Task: estimate the HSE06@PBE result for lithium zinc thiophosphate (LiZnPS$_{4}$) [I$\bar{4}$].
Answer: calculated minimum direct band gap 4.192 eV

Task: estimate the PBEsol result for PtNiSi [P6$_{3}$/mmc] (pressure: 2.5 GPa).
Answer: density of states at the Fermi energy 0.534 states/eV per atom

Task: estimate the PBE result for In$_{4}$Al$_{3}$P$_{3}$As$_{4}$ [R3m] (ε$_{biax}$ = -1% in the (0001) plane).
Answer: strain energy 2.128 meV per atom and avg. in-plane stress (+ = tension) -1.353 GPa

Task: estimate the WC result for GaAlN2 [P3m1].
Answer: calculated band gap 2.79 eV

Q: What does PET-OMat-S (machine-learned potential) give for Ni$_{3}$Sn$_{2}$In$_{2}$ [C2/m] (remark: without LO-TO splitting)?
A: The ω$_{max}$(Γ) is 223 1/cm.

Task: estimate the rigid-ion Morse (force field) result for SrCaTiSnO6 [I-4] (-1.5% biaxial strain in the (100) plane).
Answer: strain energy 5.839 meV per atom and avg. in-plane stress (+ = tension) -5.180 GPa

Task: estimate the PBE result for Mo$_{5}$B$_{2}$Si (T2).
Answer: density of states within about 0.4 eV of the Fermi energy 0.630 states/eV per atom

Task: estimate the PET-MAD-S 1.6 (machine-learned potential) result for Ta$_{6}$NbC$_{7}$ [R$\bar{3}$m] (ε$_{biax}$ = +2% in the (0001) plane).
Answer: strain energy 9.858 meV per atom and avg. in-plane stress (+ = tension) 7.258 GPa

Q: What does revTPSS give for CaAl$_{2}$ [Fd$\bar{3}$m] (fixed CaPd$_{2}$ cell)?
A: The density of states within about 0.2 eV of the Fermi energy is 0.445 states/eV per atom.

When TiO2 (P42/mnm) is measured, the volume is 10.38 Å³/atom (diffraction).
Task: estimate the GFN1-xTB (tight binding) result for titanium(IV) oxide (TiO$_{2}$) [C2/c] (remark: doubtful: it relaxed to a cell whose proportions differ from the given one's by over 8%).
Answer: volume 13.7 Å³ per atom

Task: estimate the r²SCAN+D3(BJ) result for S [P3221] (+1.5% biaxial strain in the (0001) plane, other dimensions held).
Answer: softest optical mode frequency at q = 0 (negative if unstable) 20.01 1/cm

Task: estimate the MACE-MPA-0 (machine-learned potential) result for Al$_{2}$CoCu [P4/mmm] (under uniaxial strain of +2.4% in the [110] direction, other dimensions fixed) (remark: without LO-TO splitting).
Answer: ω$_{max}$(Γ) 330 1/cm

Task: estimate the PBE result for Cu6SbAsS8 [Pm] (+2.4% biaxial strain in the (100) plane).
Answer: calculated band gap 0.00 eV

Experiment gives Al (Fm-3m) a shear modulus of 27 GPa (fcc), a Young's modulus of 70.6 GPa (99.5% purity), a Poisson's ratio of 0.33 (>99.5% pure), a longitudinal speed of sound of 6400 m/s, or 6.4 km/s (298 K) and a transverse speed of sound of 3.116 km/s (fcc, resonant ultrasound spectroscopy).
Task: estimate the MEAM (force field) result for face-centered cubic aluminium.
Answer: Voigt–Reuss–Hill shear modulus 29.37 GPa, aggregate Young's modulus Y (VRH) 78.46 GPa, energy with respect to the hexagonal close-packed structure -29.52 meV per atom, Poisson's ratio (Voigt–Reuss–Hill average) 0.336, longitudinal wave velocity of the polycrystalline aggregate 6.621 km s⁻¹ and shear sound speed (polycrystalline) 3.293 km s⁻¹

Q: What does PET-OMat-S (machine-learned potential) give for nickel arsenide sulfide (NiAsS) [Immm]?
A: The formation energy per atom is -0.05 eV atom⁻¹.

Measurements on unstrained GaN (P63mc) find a refractive index of 2.33. Measurements on unstrained GaN (wurtzite, P63mc) find an electronic permittivity of 5.2 (averaged over three Cartesian directions).
Task: estimate the PBEsol result for wurtzite gallium mononitride [P6$_{3}$mc] (ε$_{biax}$ = +1.5% in the (0001) plane).
Answer: softest optical mode frequency at q = 0 (negative if unstable) 139.8 1/cm, mean clamped-ion dielectric constant 5.963 and mean long-wavelength refractive index 2.442

Q: What does LAK give for CrZrCN [P4/mmm] (remark: doubtful: it includes the strain energy of another functional's geometry)?
A: The formation energy per atom is -0.73 eV atom⁻¹.

Task: estimate the PBE result for B32 LiZn.
Answer: density of states within about 0.2 eV of the Fermi energy 0.316 states/eV per atom and Fermi-surface average of v$_{F}$ 9.941 10⁵ m/s

Q: What does PBE0@PBE give for SnPt$_{2}$S$_{3}$Se$_{3}$ [P3m1] (uniaxial [11$\bar{2}$0] strain of +1.5%)?
A: The calculated minimum direct band gap is 1.935 eV.

As measured, CuMnO2 (C2/m) has a volume of 11.38 Å³/atom (diffraction).
Task: estimate the PBEsol result for crednerite CuMnO$_{2}$ (remark: not the ground state).
Answer: volume 11.3 Å³ per atom

Q: What does GFN1-xTB (tight binding) give for TiIn$_{3}$N$_{4}$ [Pm$\bar{3}$m] (remark: without LO-TO splitting)?
A: The ω$_{max}$(Γ) is 426 1/cm.

Task: estimate the rVV10 result for CuSn$_{2}$ZnO$_{4}$ [P4mm] (pressure: 8 GPa).
Answer: density of states within about 0.2 eV of the Fermi energy 0.227 states/eV per atom

Q: What does PET-OMAD-S+D3(BJ) (machine-learned potential) give for In3GaSe4 [P3m1] (+2% biaxial strain in the (0001) plane)?
A: The strain energy is 5.509 meV per atom and the avg. in-plane stress (+ = tension) is 1.604 GPa.

Q: What does LDA give for MnCoFe$_{3}$Ni$_{3}$ [P$\bar{4}$m2] (fixed MnCoPt$_{3}$Ni$_{3}$ cell) (remark: doubtful)?
A: The magnetic moment is 1.84 μB per atom.